Task: estimate the DFT (r2SCAN) result for Cs2OsO2Cl4 (C2/m).
Answer: lowest optical-branch frequency at the BZ center (negative for an imaginary mode) 31.23 cm^-1, average high-frequency dielectric constant 2.994 and long-wavelength index of refraction (isotropic average) 1.730

Task: estimate the Stillinger-Weber (force field) result for Cd2 Hg4 S1 Te5 (P3m1, No. 156).
Answer: volume per atom 32.1 Å^3/atom

Task: estimate the DFT (r2SCAN) result for hexagonal CdSe (+1% uniaxial strain along [1-100]).
Answer: volume per atom 29.0 Å^3/atom
When unstrained CdSe (P63mc) is measured, the volume is 28.05 Å³/atom (diffraction).

Task: estimate the OFR2 result for Ba1 Cd1 Ga1 Mg2 (I4mm, No. 107).
Answer: volume per atom 26.6 Å^3/atom